Calculated properties

compound	symmetry	system	functional	remark	result	experimental value
molybdenum cobalt boride MoCoB	Pnma	-	HSE06 with spin–orbit coupling	-	intrinsic σ/τ along the a axis at room temperature 77 ×10¹⁸ per Ω m s; intrinsic σ/τ along the a axis at 600 K 89 ×10¹⁸ per Ω m s; intrinsic σ/τ along the a axis at 900 K 100 ×10¹⁸ per Ω m s; b-axis electrical conductivity per relaxation time σ/τ of the undoped material at room temperature 130 ×10¹⁸ per Ω m s; b-axis electrical conductivity per relaxation time σ/τ of the undoped material at 600 K 140 ×10¹⁸ per Ω m s; b-axis electrical conductivity per relaxation time σ/τ of the undoped material at 900 K 150 ×10¹⁸ per Ω m s	-
CrB-type HfAl	-	-	r²SCAN	-	phonon energy ħω below which 50% of the resistivity ρ(77 K) arises 12 meV	-
indium telluride In₂Te₅	C2/m	n-type conduction	r2SCAN with spin–orbit coupling	The undoped crystal's own electrons and holes change the coefficient by 10 μV/K or more up to 10¹⁸ per cm³ at 900 K, and the second set's often at heavier doping and lower temperature too. Those values hang on the gap, and on giving electrons and holes the same relaxation time. r2SCAN usually makes a gap too narrow. HSE06 gives these bands a gap of 1.07 eV	maximum S²σ/τ at room temperature 5.2 ×10¹⁰ W/(m K² s); maximum S²σ/τ at 600 K 17 ×10¹⁰ W/(m K² s); maximum S²σ/τ at 900 K 31 ×10¹⁰ W/(m K² s)	-
magnesium ruthenium phosphide MgRu₆P₄	P6̄m2	-	r²SCAN	-	a-axis plasma energy 2.9 eV; ωp (E ∥ c) 4.2 eV	-
barium copper zinc phosphide Ba₂CuZn₂P₃	P6₃/mmc	-	r²SCAN	-	rms atomic displacement of barium per Cartesian direction at 298 K 0.092 Å; rms atomic displacement of copper per Cartesian direction at 298 K 0.096 Å; rms atomic displacement of zinc per Cartesian direction at 298 K 0.101 Å; rms atomic displacement of phosphorus per Cartesian direction at 298 K 0.086 Å	-
Cr2ReO6	P42/mnm	at 300 K	r2SCAN+U	-	upper cut-off frequency enclosing 50% of the integrated spectral thermal conductivity κ(ω) for 100 nm grains 121 cm-1; upper cut-off frequency enclosing 90% of the integrated spectral thermal conductivity κ(ω) for 100 nm grains 316 cm-1	-
Ba2YInS5	Cmc21	-	r2SCAN+rVV10	-	avg. on-site spring constant k of Ba 77 N/m; avg. on-site spring constant k of Y 136 N/m; avg. on-site spring constant k of In 156 N/m; avg. on-site spring constant k of S 99 N/m	-
Cd₄Be₃Si₃O₁₂S	P4̄3n	at 600 K	r²SCAN	-	median phonon mean free path for heat conduction 68 nm; median speed of heat-carrying phonons 2.6 km/s; median relaxation time of heat-carrying phonons 17 ps	-
NiPS₃	R3̄	-	r2SCAN+rVV10	without LO-TO splitting	maximum zone-center phonon frequency (no LO-TO splitting) 572 cm-1	NiPS3 (monoclinic layered, C2/m): highest zone-centre phonon 589.6 cm⁻¹ (single crystal, 4 K, Raman scattering)
In₂GeSe	I4̄2d	-	r2SCAN+rVV10	-	axial thermal expansivity (1/a)(da/dT) at room temperature 7.3 ×10⁻⁶ K⁻¹; thermal expansion coefficient along the b axis at room temperature 7.3 ×10⁻⁶ K⁻¹; linear thermal expansion coefficient along the c axis at room temperature 6.0 ×10⁻⁶ K⁻¹	-
AlSiS	R-3m	-	r2SCAN+rVV10	-	Δa/a (%) per 1% ΔV/V 0.15; per cent change in c-axis length for a unit-cell volume change of 1 per cent 0.70	-
Mn2GeSe4	Pnma	at 600 K	r²SCAN	-	κph 0.93 W m-1 K-1; lattice contribution to thermal conductivity in the isotopically pure limit 0.94 W m-1 K-1; polycrystalline lattice thermal conductivity (100 nm grain size) 0.82 W m-1 K-1; lattice thermal diffusivity (D_lat) 0.53 mm²/s; volumetric specific heat at constant volume 1.74 MJ/(m³ K); heat-capacity-weighted anharmonic linewidth (% of frequency) 6.7	-
strontium calcium oxide Sr₂CaO₃	Fddd	-	r²SCAN	-	nearest-neighbour Ca–O distance 2.46 Å; nearest-neighbour Sr–O distance 2.50 Å	-
AgCuZnSnTe4	I-4	-	r2SCAN with spin–orbit coupling	The undoped crystal's own electrons and holes change the coefficient by 10 μV/K or more up to 10²⁰ per cm³ at 300 K, up to 10²⁰ at 600 K and up to 10²⁰ at 900 K, and the second set's often at heavier doping and lower temperature too. Those values, of which some even have their sign reversed, hang on the overlap, and on giving electrons and holes the same relaxation time. r2SCAN can close a real gap. HSE06 gives these bands a gap of 0.24 eV	Seebeck coefficient at zero doping and T = 300 K -17 μV K⁻¹; Seebeck coefficient at zero doping and T = 600 K -25 μV K⁻¹; Seebeck coefficient at zero doping and T = 900 K -21 μV K⁻¹	-
CdGa₄Sb₄Se	R3m	-	r2SCAN with spin–orbit coupling	The undoped crystal's own electrons and holes change the coefficient by 10 μV/K or more up to 10¹⁸ per cm³ at 600 K and up to 10¹⁹ at 900 K, and the second set's often at heavier doping and lower temperature too. Those values, of which some even have their sign reversed, hang on the gap, and on giving electrons and holes the same relaxation time. r2SCAN usually makes a gap too narrow. HSE06 gives these bands a gap of 0.60 eV	intrinsic σ/τ at room temperature 0.0035 ×10¹⁸ per Ω m s; intrinsic σ/τ at 600 K 0.11 ×10¹⁸ per Ω m s; intrinsic σ/τ at 900 K 0.47 ×10¹⁸ per Ω m s	-
lithium iridium hydride Li₃IrH₆	Pnma	-	r²SCAN	-	mean atomic volume 8.5 A^3/atom	-
strontium copper zirconium oxide SrCu₃Zr₄O₁₂	Im3̄	-	r²SCAN	without LO-TO splitting	maximum zone-center phonon frequency (no LO-TO splitting) 703 cm-1	-
zirconium nickel aluminum antimonide Zr₂Ni₂AlSb	I4̄2d	-	r²SCAN	-	NLO coefficient d_powder 340 pm/V; largest second-harmonic generation d coefficient for all-parallel polarisations 465 pm/V; nonlinear optical Miller delta δM 0.048 pm/V	-
La₃Rh₂In₃ intermetallic	C2/m	-	r²SCAN	-	plasma frequency 2.9 eV; rms electron speed at EF 0.41 ×10⁶ m/s; D(EF) including both spins 0.49 per eV per atom; λep 0.46; λtr 0.47; λtr-weighted median phonon energy 9.2 meV	-
gallium telluride Ga₂Te₃	I4₁md	-	r2SCAN+rVV10	-	cv at 298 K 0.230 J g⁻¹ K⁻¹	-
thallium copper zirconium sulfide TlCuZrS₃	Cmcm	-	r²SCAN	-	RMS atomic displacement (Zr, a axis, 298 K) 0.084 Å; RMS atomic displacement (Zr, b axis, 298 K) 0.109 Å; Zr c-axis RMS displacement at 298 K 0.092 Å; RMS atomic displacement (S, a axis, 298 K) 0.092 Å; RMS atomic displacement (S, b axis, 298 K) 0.103 Å; S c-axis RMS displacement at 298 K 0.092 Å	-
BaC₄O₄	I4/mcm	-	r²SCAN	-	frequency of the strongest IR mode 1534 cm-1; intensity of the strongest infrared line 3525 km/mol; total integrated IR intensity 7881 km/mol; ωLO,max 1660 cm-1	-
BaIn₂Te₂S₂	Cccm	at 600 K	r2SCAN+rVV10	-	100 × F_cubic/F_harmonic at classical thermal displacements 28; four-phonon share of heat-carrying phonon scattering in per cent 22; tunnelling contribution as a percentage of thermal conductivity 18	-
montroydite (HgO)	Pnma	at 300 K	r2SCAN+rVV10	-	κ-weighted median phonon group velocity for transport along the least conductive direction 0.92 km/s; median relaxation time τ of the heat carriers in the most thermally resistive direction 6.8 ps	-
cesium lithium scandium chloride Cs₂LiScCl₆	R3̄m	-	r2SCAN+rVV10	-	ΔHf -2.47 eV atom⁻¹	-
MnIn(BO₃)₂	P1̄	-	r2SCAN+U	without LO-TO splitting	maximum zone-center phonon frequency (no LO-TO splitting) 1289 cm-1	-
magnesium mercury telluride MgHg₃Te₄	P4̄3m	-	r2SCAN with spin–orbit coupling	The undoped crystal's own electrons and holes change the coefficient by 10 μV/K or more up to 10¹⁸ per cm³ at 300 K, up to 10¹⁹ at 600 K and up to 10¹⁹ at 900 K, and the second set's often at heavier doping and lower temperature too. Those values, of which some even have their sign reversed, hang on the gap, and on giving electrons and holes the same relaxation time. r2SCAN usually makes a gap too narrow. HSE06 gives these bands a gap of 0.48 eV	Seebeck coefficient at zero doping and T = 300 K -214 μV K⁻¹; Seebeck coefficient at zero doping and T = 600 K -122 μV K⁻¹; Seebeck coefficient at zero doping and T = 900 K -94 μV K⁻¹	-
Mg	Im-3m	-	r²SCAN	-	plasma frequency 8.3 eV; rms electron speed at EF 1.23 ×10⁶ m/s; D(EF) including both spins 0.39 per eV per atom; λep 0.43; λtr 0.41; λtr-weighted median phonon energy 7.7 meV	Mg (P63/mmc): electron–phonon coupling constant 0.35
FeTi₂O₂(PO₄)₂	P2₁/c	-	r2SCAN+U and HSE06	-	static εr 11.7	-
CaCO₃	P321	n-type conduction	HSE06 with spin–orbit coupling	-	thermoelectric power at 600 K and a carrier density of 1e+18 cm⁻³ -667 μV K⁻¹; thermoelectric power at 600 K and a carrier density of 1e+19 cm⁻³ -469 μV K⁻¹; thermoelectric power at 600 K and a carrier density of 1e+20 cm⁻³ -278 μV K⁻¹; thermoelectric power at 600 K and a carrier density of 1e+21 cm⁻³ -123 μV K⁻¹	-
AgVAsO₆	C2/c	at 300 K	r²SCAN	-	κ-weighted median phonon group velocity for transport along the least conductive direction 1.6 km/s; median relaxation time τ of the heat carriers in the most thermally resistive direction 13 ps	-
Bi3O2S3	I4/mmm	-	r2SCAN+rVV10	has imaginary modes	minimum phonon frequency (negative if imaginary) -9 cm-1; phonon cutoff frequency 528 cm-1	-